Computed values

formula & space group & system & lab value & functional & result \\
\hline
trigonal Ru₃Ir₂Co & P-3m1, no. 164 & platinum-for-iridium substitution, 12.5% Pt doping & - & DFT-PBEsol & near-Fermi-level density of states (DOS, window half-width ≈ 0.4 eV) 1.108 states/eV per atom; spin polarization P close to the Fermi level -4.56 %; M_tot per cell 4.43 Bohr magnetons; maximum spin magnetic moment on a single atom 1.240 Bohr magnetons \\
rhombohedral Ti₈C₄N & R-3m, no. 166 & manganese-for-titanium substitution (4-fold site), on 1 of 16 sublattice sites & - & DFT-r2SCAN & near-Fermi-level density of states (DOS, window half-width ≈ 0.4 eV) 0.467 states/eV per atom; spin polarization P close to the Fermi level 4.94 %; M_tot per cell 3.146 Bohr magnetons; maximum spin magnetic moment on a single atom 2.786 Bohr magnetons \\
rhombohedral CuGeAsSe & R3m, no. 160 & neutral interstitial selenium, cell size N_atoms = 28 & - & DFT-HSE06 & near-Fermi-level density of states (DOS, window half-width ≈ 0.4 eV) 0.227 states/eV per atom \\
monoclinic Co₁₀InRh₃Ni₂ & Pm, no. 6 & - & - & DFT-r2SCAN & near-Fermi-level density of states (DOS, window half-width ≈ 0.4 eV) 0.920 states/eV per atom; spin polarization P close to the Fermi level -65.63 %; maximum spin magnetic moment on a single atom 2.069 Bohr magnetons; excess enthalpy over a mechanical mixture of R3m Co₅In₂Ni and R3m Co₅Rh₂Ni -50.81 meV per atom \\
tetragonal SrCu₃O₄ & P4/mmm, no. 123 & neutral copper vacancy (site 1 of 2), cell size N_atoms = 32 & - & DFT-PBEsol & near-Fermi-level density of states (DOS, window half-width ≈ 0.4 eV) 0.369 states/eV per atom; spin polarization P close to the Fermi level 6.85 %; maximum spin magnetic moment on a single atom 0.217 Bohr magnetons \\
hexagonal Sc₃Hf₂Sb₃ & P6₃/mcm, no. 193 & bismuth-for-antimony substitution, on 1 of 12 sublattice sites & - & DFT-r2SCAN & near-Fermi-level density of states (DOS, window half-width ≈ 0.4 eV) 0.595 states/eV per atom \\
UPdIn & P31m & - & UPdIn (P-62m): ordered moment 1.5 μB (for U) & HSE03 & near-Fermi-level density of states (DOS, window half-width ≈ 0.4 eV) 0.550 states/eV per atom; spin polarization P close to the Fermi level 16.46 %; maximum spin magnetic moment on a single atom 2.068 Bohr magnetons \\
trigonal HfTaSe₄ & P-3m1, no. 164 & - & - & HSE06+D3(BJ) & near-Fermi-level density of states (DOS, window half-width ≈ 0.4 eV) 0.269 states/eV per atom \\
tetragonal HfPd₁₄Al & P4/mmm, no. 123 & neutral palladium vacancy (site 2 of 5), cell size N_atoms = 32 & - & DFT-r2SCAN & near-Fermi-level density of states (DOS, window half-width ≈ 0.4 eV) 0.930 states/eV per atom \\
Rh2SnPb3 & Fmm2 & - & - & rev-vdW-DF2 & near-Fermi-level density of states (DOS, window half-width ≈ 0.4 eV) 0.542 states/eV per atom \\
trigonal Zr₆AuSn₂ & P31m, no. 157 & neutral gold-on-tin antisite, cell size N_atoms = 27 & - & HSE12s & near-Fermi-level density of states (DOS, window half-width ≈ 0.4 eV) 0.848 states/eV per atom \\
orthorhombic Y₄AsTe₃ & Cmmm, no. 65 & nickel-for-arsenic substitution, on 1 of 4 sublattice sites & - & DFT-PBEsol & near-Fermi-level density of states (DOS, window half-width ≈ 0.4 eV) 0.463 states/eV per atom \\